crystal  space group  case  expt.  functional  remark  formation energy per atom [eV/atom]
monoclinic InSe  -  -  InSe (R3m): formation enthalpy = -118 kJ/mol (at 298 K)  PET-MAD-S 1.6+D3(BJ) (machine-learned potential)  doubtful: it relaxed to a cell whose proportions differ from the given one's by over 8%  -0.65
SnPbSi4Ge6  C222  -  -  PET-OMAD-S (machine-learned potential)  -  0.10
ZrPtSi2  Pmn21  -  -  PET-OMAD-S (machine-learned potential)  -  -0.81
BiSbSeTe2  P2/m  isolated sheet, 1 layer  -  MS2  doubtful: it includes the strain energy of another functional's geometry  -0.20
Hf4Zr3IrSi8  Pm  -  -  optB88-vdW  doubtful: it includes the strain energy of another functional's geometry  -0.68
TaMoS4  C2/m  -  -  LDA  doubtful: it includes the strain energy of another functional's geometry  -1.25
Pt3S2Se4  C2/m  -  -  PET-OMAD-S (machine-learned potential)  doubtful: it includes the strain energy of another functional's geometry  -0.40
Sb4SeS3I4  Pm  -  -  PBE+D3(BJ)  -  -0.52